When Cs2HgSn3S8 (P212121) is calculated with PBE, the calculated bandgap is 1.79 eV. In experiments on Cs2HgSn3S8 (P212121), the band gap is 2.72 eV (orthorhombic).
We ran r2SCAN0 on tetragonal Sr<sub>2</sub>CuO<sub>2</sub>Br<sub>2</sub> (#139) and found that its calculated bandgap is 4.27 eV.
We ran PBE0 on trirutile zinc antimonate and found that its calculated bandgap is 3.58 eV. Experimentally, ZnSb2O6 (P42/mnm) has a band gap of 3.35 eV (powder, UV-vis diffuse reflectance).
When α-cesium lead chloride (cell and ions relaxed in r2SCAN+rVV10) is calculated with G0W0 from r2SCAN, plus r2SCAN's shift by spin-orbit coupling, the calculated bandgap is 2.51 eV.
When trirutile nickel tantalate (geometry: r2SCAN+U) is calculated with HSE06, the calculated bandgap is 4.42 eV.
When zinc-blende GaAs (F-43m) is calculated with BLYP, the calculated bandgap is 0.00 eV. In the lab, GaAs (F-43m) shows a band gap of 1.42 eV (cubic, direct).
We ran G0W0 from HSE06 on orthorhombic strontium hafnate (SrHfO<sub>3</sub>) (#62) (geometry: r2SCAN) and found that its calculated bandgap is 6.94 eV. As measured, SrHfO3 (Pnma) has a band gap of 6.1 eV (film, spectroscopic ellipsometry).
When calcite-type FeBO3 (R-3c) (on the r2SCAN+U structure) is calculated with B3LYP, the calculated bandgap is 3.57 eV.
We ran rev-vdW-DF2 on cubic LiCu<sub>3</sub>TiS<sub>4</sub> (#215) and found that its calculated bandgap is 1.53 eV. When it is measured, the band gap is 2.23 eV (powder, diffuse reflectance).
When orthorhombic palladium disulfide (#61) is calculated with HSE06, the calculated bandgap is 1.78 eV. In experiments on it, the band gap is 0.7 eV.
We ran HSE06, corrected for spin-orbit coupling on orthorhombic iridium(III) sulfide (Ir<sub>2</sub>S<sub>3</sub>) (#60) and found that its calculated bandgap is 1.74 eV.
We ran PBE0 on orthorhombic dicalcium ferrite (Ca<sub>2</sub>Fe<sub>2</sub>O<sub>5</sub>) (#62) and found that its calculated bandgap is 4.05 eV.
When half-Heusler lithium zinc nitride (geometry: r2SCAN) is calculated with HSE06, the calculated bandgap is 1.89 eV. As measured, it has a band gap of 1.98 eV (photoacoustic spectroscopy).
We ran r2SCAN's gap plus its shift to 300 K, by r2SCAN's harmonic phonons, and in part a learned potential's expansion of a structure that it relaxed and DFT didn't on spinel zinc gallate (#227) (geometry: r2SCAN) and found that its calculated bandgap is 2.70 eV.
We ran HSE06 on TlAgTe2 (I-4m2) (on the r2SCAN+rVV10 structure) and found that its calculated bandgap is 0.00 eV. Experimentally, TlAgTe2 (phase not stated) has a band gap of 0.6 eV.
We ran HSE06 on monoclinic zinc diarsenide (ZnAs<sub>2</sub>) (#14) and found that its calculated bandgap is 0.90 eV. When it is measured, the band gap is 1.05 eV (monoclinic, exciton optical spectroscopy).